Computed values

Rb3Mg2Br7 (space group Cmmm) / r2SCAN + spin-orbit coupling / r2SCAN E_g w/ SOC 4.04 eV
ZnGa₂O₄ (zinc gallium oxide) (space group Imma) / r2SCAN + spin-orbit coupling / r2SCAN E_g w/ SOC 2.08 eV
Bi₃InMo₂O₁₂ (space group C2/c) / r2SCAN + spin-orbit coupling / r2SCAN E_g w/ SOC 3.03 eV
Sr5SnSe6 (space group C2/m) / r2SCAN + spin-orbit coupling / r2SCAN E_g w/ SOC 2.33 eV
RbIn₂PaBr₈ (space group P2/m) / r2SCAN + spin-orbit coupling / r2SCAN E_g w/ SOC 0.60 eV
CuSe2Cl (space group P21/c) / r2SCAN + spin-orbit coupling / r2SCAN E_g w/ SOC 0.70 eV; vs experiment: band gap 1.45 eV
BaAl₂GeO₆ (space group C2/c) / r2SCAN + spin-orbit coupling / r2SCAN E_g w/ SOC 4.75 eV
CsICl₂ (cesium dichloroiodate) (space group R3̄m) / r2SCAN + spin-orbit coupling / r2SCAN E_g w/ SOC 2.39 eV
Ba₃SnTa₂O₉ (space group P3̄m1) / r2SCAN + spin-orbit coupling / r2SCAN E_g w/ SOC 1.78 eV
Li₆Nb₂O₇ (space group P1̄) / r2SCAN + spin-orbit coupling / r2SCAN E_g w/ SOC 0.43 eV
SrPdO3 (space group R-3c) / r2SCAN + spin-orbit coupling / r2SCAN E_g w/ SOC 0.26 eV
Rb₂As₂P (space group Fmmm) / r2SCAN + spin-orbit coupling / r2SCAN E_g w/ SOC 0.72 eV
C₁₀H₆AgNO₂ (space group C2/c) / r2SCAN + spin-orbit coupling / r2SCAN E_g w/ SOC 1.77 eV
C₁₈H₄₂N₄O₄ (space group P1̄) / r2SCAN + spin-orbit coupling / r2SCAN E_g w/ SOC 6.08 eV
InPO4 (space group I-4) / r2SCAN + spin-orbit coupling / r2SCAN E_g w/ SOC 4.09 eV; vs experiment: InPO4 (orthorhombic, Cmcm): band gap 4.5 eV
TlCeAlS₄ (space group P2₁/m) / r2SCAN + spin-orbit coupling / r2SCAN E_g w/ SOC 0.49 eV
Na₂AsS₃ (space group C2/m) / r2SCAN + spin-orbit coupling / r2SCAN E_g w/ SOC 2.31 eV
Cs₂CuAuI₆ (space group I4/mmm) / r2SCAN + spin-orbit coupling / r2SCAN E_g w/ SOC 0.62 eV
CeTaO4Br (space group C2/m) / r2SCAN + spin-orbit coupling / r2SCAN E_g w/ SOC 0.67 eV
Na₃LiTh₂Se₆ (space group C2/m) / r2SCAN + spin-orbit coupling / r2SCAN E_g w/ SOC 2.74 eV
BaIrH₅ (space group Pna2₁) / r2SCAN + spin-orbit coupling / r2SCAN E_g w/ SOC 2.53 eV
AgGaCr2O8·2H2O (space group P-1) / r2SCAN + spin-orbit coupling / r2SCAN E_g w/ SOC 1.53 eV
K₃Sc₃SnS₈ (space group R3̄m) / r2SCAN + spin-orbit coupling / r2SCAN E_g w/ SOC 0.91 eV
C₈H₂₀BNaO₄ (space group P2₁2₁2) / r2SCAN + spin-orbit coupling / r2SCAN E_g w/ SOC 5.31 eV
CsPHS₃ (space group Cm) / r2SCAN + spin-orbit coupling / r2SCAN E_g w/ SOC 2.22 eV
BaAg₂SiSe₃S (space group Cm) / r2SCAN + spin-orbit coupling / r2SCAN E_g w/ SOC 0.88 eV
SrCaNF (space group R3m) / r2SCAN + spin-orbit coupling / r2SCAN E_g w/ SOC 2.20 eV
C6H5CuOS (space group P212121) / r2SCAN + spin-orbit coupling / r2SCAN E_g w/ SOC 1.46 eV
Li₈As₂Po (space group Immm) / r2SCAN + spin-orbit coupling / r2SCAN E_g w/ SOC 1.36 eV
C14H19N7 (space group P-1) / r2SCAN + spin-orbit coupling / r2SCAN E_g w/ SOC 4.47 eV
InGaBr4 (space group P2/c) / r2SCAN + spin-orbit coupling / r2SCAN E_g w/ SOC 2.97 eV
Ra₃(AsO₄)₂ (space group R3̄m) / r2SCAN + spin-orbit coupling / r2SCAN E_g w/ SOC 4.70 eV